Calculated properties

| Compound | Space group | System | Theory | Remark | Result | measured |
|---|---|---|---|---|---|---|
| NaSn3 | Pm-3m | +2.4% uniaxial strain along [001] | GGA-PBE | - | density of electronic states g(E) within roughly 0.2 eV on either side of the Fermi level 0.435 states/eV per atom | - |
| FeSe | - | two-dimensional (2D) nanosheet | GGA-PBEsol | doubtful | workfunction 4.41 eV | - |
| CuCrO₂ | C2/m | - | GGA-PBE | - | ⟨d⟩ from the Cu site to its 6 NNs 2.591 Å | - |
| AlIn₃PAs₃ | Pm | at 6 GPa | GGA-PBE | - | mean atomic volume 24.7 Å³ per atom | - |
| ordered Hf₀.₅Zr₀.₅S₂ | R-3m | - | PET-OMAD-S (machine-learned potential) | - | mean atomic volume 18.4 Å³ per atom | - |
| HfWO₄ | P4/mmm | +0.75% uniaxial strain along [001] | GGA-PBEsol | - | strain averaged over the two transverse directions -0.141 % | - |
| HfN | P6₃/mmc | -3% biaxial strain in the (0001) plane | GGA-PBE | - | calculated E_g 0.00 eV | unstrained HfN (Fm-3m): band gap 0 eV (a metal, no gap) |
| SnSi₅C₆ | P3m1 | - | HSE06@PBE | - | calculated E_g 1.61 eV | - |
| Sc3B5N8 | C2 | on the lattice of Al3B5N8 | BLYP | doubtful | direction-averaged hole mass m_h (harmonic mean) 1.670 m0 | - |
| Sr₂TiZrO₆ | P4/mmm | - | HSE03 | - | calculated E_g 3.56 eV | - |
| Hf2RuNb2N5 | R3m | - | PET-OMat-S (machine-learned potential) | without LO-TO splitting | highest phonon wavenumber at q = 0 (without LO–TO splitting) 611 1/cm | - |
| Cu₃TeS₃Cl | R3m | - | LDA | - | direction-averaged hole mass m_h (harmonic mean) 0.862 m0 | - |
| HfTiIr₂Si₄ | Pm | at 6 GPa | GGA-PBEsol | - | density of electronic states g(E) within roughly 0.2 eV on either side of the Fermi level 0.541 states/eV per atom | - |
| GeC | - | two-dimensional (2D) nanosheet | PET-MAD-S 1.6 (machine-learned potential) | - | frequency of the lowest Γ-point optical mode (negative values denote imaginary frequencies) 267.5 1/cm | - |
| ordered InP₀.₂₅As₀.₇₅ | Cm | - | rSCAN | - | calculated min. direct gap 0.256 eV | - |
| body-centered cubic Ta | - | - | PET-OMAD-S (machine-learned potential) | - | mean atomic volume 17.7 Å³ per atom | volume 18.06 Å³/atom (diffraction) |
| BaCaTi₂O₆ | R3m | - | r²SCAN | - | direction-averaged hole mass m_h (harmonic mean) 1.294 m0 | - |
| SnGeTe2 | R-3m | +1% uniaxial strain along [11-20] | r²SCAN | doubtful: the gap is so narrow that the bands may be crossed or inverted | calculated min. direct gap 0.166 eV | - |
| MoSeTe | - | two-dimensional (2D) nanosheet | GGA-PBE | without LO-TO splitting | highest phonon wavenumber at q = 0 (without LO–TO splitting) 315 1/cm | - |
| VS₂ | P-3m1 | - | LDA | - | density of electronic states g(E) within roughly 0.2 eV on either side of the Fermi level 0.681 states/eV per atom; avg. Fermi velocity v_F 3.444 10⁵ m/s | - |
| InAl₃P₂As₂ | P3m1 | - | GGA-PBEsol | - | formation enthalpy -0.39 eV/atom | - |
| GeSb2S4 | R-3m | - | optB88-vdW | - | formation enthalpy -0.18 eV/atom | - |
| Ga₃Al₃N₅P | P3m1 | - | PET-MAD-S 1.6 (machine-learned potential) | without LO-TO splitting | highest phonon wavenumber at q = 0 (without LO–TO splitting) 786 1/cm | - |
| PtMoSe₄ | - | two-dimensional (2D) nanosheet | WC | - | density of electronic states g(E) within roughly 0.2 eV on either side of the Fermi level 0.821 states/eV per atom | - |
| WTi3Si4 | Pmm2 | -1% uniaxial strain along [001] | GGA-PBEsol | doubtful: the average over energy may be far from the value at the Fermi level itself, and can even change the other way | density of electronic states g(E) within roughly 0.2 eV on either side of the Fermi level 0.490 states/eV per atom | - |
| HfWCN | P3m1 | - | GGA-PBE | - | ρ 14.24 g/cm3; average nearest-neighbour interatomic distance 2.222 Å; a 3.000 Å; length of lattice vector c 5.813 Å; ⟨d⟩ from the W site to its 6 NNs 2.192 Å | - |
| ordered MnS₀.₅Se₀.₅ | C2/m | +1.6% uniaxial strain along [001] | PET-OMat-S (machine-learned potential) | - | mean atomic volume 17.8 Å³ per atom | - |
| HfWO₅ | I4mm | - | LDA+U | doubtful | direction-averaged hole mass m_h (harmonic mean) 1.544 m0 | - |
| LuTaO₄ | P-4m2 | - | LDA | - | frequency of the lowest Γ-point optical mode (negative values denote imaginary frequencies) -130.6 1/cm; direction-averaged optical dielectric constant 5.883; long-wavelength index of refraction (isotropic average) 2.425; signed birefringence (n_ε − n_ω) -0.269 | LuTaO4 (M'-type fergusonite, P2/a, P2/c): electronic permittivity 4.18 (ceramic, 300 K, infrared reflectivity fit) |
| MgSn5O6 | P3m1 | - | HSE06@PBE | - | calculated E_g 1.82 eV | - |
| HfO₂ | P4₂/nmc | +1% uniaxial strain along [001] | GW (G0W0 from PBE) | - | calculated min. direct gap 6.361 eV | unstrained HfO2 (phase not stated): smallest direct gap 5.9 eV |
| Ba2ZrPbO6 | P4/mmm | -1.2% biaxial strain in the (001) plane | GGA-PBEsol | - | a 4.181 Å; length of lattice vector c 8.478 Å; ρ 7.496 g/cm3; average nearest-neighbour interatomic distance 2.257 Å; min. Pb–1NN distance 2.091 Å; d_max from Pb to its first coordination shell 2.170 Å | - |